Calculations on rhombohedral ordered Ge0.5Si0.5C [R3m] (+3% biaxial strain in the (0001) plane) with GGA-PBEsol yield a calculated band gap of 0.60 eV.
With SCAN, we obtain for trigonal In2GaN3 [P-3m1] (on the lattice of In2AlN3) a calculated band gap of 1.15 eV.
With GGA-PBEsol, we obtain for InAlP2 [P-4m2] a calculated band gap of 1.50 eV. Experimentally, Al0.5In0.5P (alloy, F-43m) has a smallest direct gap of 2.69 eV (film, 5 K).
Calculations on half-Heusler ScNiSb (+1% biaxial strain in the (111) plane) with HSE yield a calculated band gap of 0.32 eV. As measured, unstrained ScNiSb (F-43m) has a band gap of 0.38 eV (Arrhenius fit of resistivity).